First-principles data

## CrNiO₃ (No. 146)
DFT (PBE) results
remark: doubtful: the run may have ended in a false, metastable or unconverged electronic or spin state
D(E) averaged from about 0.2 eV below to about 0.2 eV above E_F: 1.171 states/eV per atom

## PbAuO₂ (No. 194)
DFT (PBE) results
atomic volume: 19 Å³ per atom

## TaNbSe5 (Cm), +3% uniaxial strain along [001]
DFT (PBE) results
calculated E_g: 0.5 eV

## MoNb (No. 10)
DFT (PBE) results
D(E) averaged from about 0.2 eV below to about 0.2 eV above E_F: 0.634 states/eV per atom

## Sn4Ge2HfSiO16 (Fmmm)
DFT (r2SCAN) results
harmonic average of the effective mass of holes over crystal directions: 1.884 m_e

## PbHgO₃ (No. 155), -1% biaxial strain in the (0001) plane
DFT (r2SCAN) results
unit cell dimension a: 5.783 Å
c-axis length: 15.06 Å
mass per unit volume: 10.41 g/cc
average nearest-neighbor distance: 2.204 Å
shortest Hg–neighbor distance in the first coordination shell: 2.248 Å
first-shell Hg bond distance (max.): 2.248 Å

## SiGe15 (P3m1), +2% biaxial strain in the (0001) plane
rVV10 results
calculated E_g: 0.0 eV

## MnGeO3 (R3c), at 7.5 GPa
rigid-ion Morse (force field) results
remark: not the ground state; doubtful
atomic volume: 10 Å³ per atom
measured: MnGeO3 (Pbca) at ambient pressure: volume = 12.07 Å³/atom (diffraction)